Computed values

## BaZnAsI [No. 166]
PBEsol+D3(BJ) results
electron effective mass: 0.14 electron masses

## BaSr3Ge2Se8 [No. 6]
DFT-r2SCAN results
formation energy: -1.51 eV per atom

## Fr2GeCl4 [I4/mmm]
DFT-PBEsol results
elastic constant C13: 10.03 GPa
elastic constant C33: 37.22 GPa
elastic constant C44: 4.19 GPa
Poisson's ratio (Hill average): 0.317
longitudinal speed of sound in a polycrystal: 2.628 km/s
transverse speed of sound in a polycrystal: 1.360 km/s

## LaSc2N [No. 166]
MS-PBEl results
formation energy: -0.83 eV per atom

## In5N2As3 [No. 160], external pressure of 3 GPa
WC results
calculated band gap: 0.00 eV

## BaSnO3 [No. 12]
rigid-ion Morse (force field) results
remark: doubtful: it relaxed to a cell whose proportions differ from the given one's by over 8%
volume: 16.6 Å³ per atom
experiment: BaSnO3 (Pm-3m): volume = 13.87 Å³/atom (diffraction)

## Cs2AuI [No. 160]
SCAN+rVV10 results
electron effective mass: 0.41 electron masses

## CoSi [No. 71], under +3.38% shear between [010] and [001]
DFT (LDA) results
density of states within about 0.2 eV of the Fermi level: 0.554 states/eV per atom
mean Fermi velocity: 3.059 10⁵ m/s

## Mg3HgS4 [P-43m], at 2 GPa
evGW@r2SCAN results
calculated band gap: 3.97 eV

## LaRh2Si2N [I4/mmm]
HISS results
calculated band gap: 0.00 eV

## SrSiF6 [R-3]
DFT-r2SCAN results
formation energy: -3.77 eV per atom

## In4HfO8 [C2/m]
DFT-PBEsol results
formation energy: -1.98 eV per atom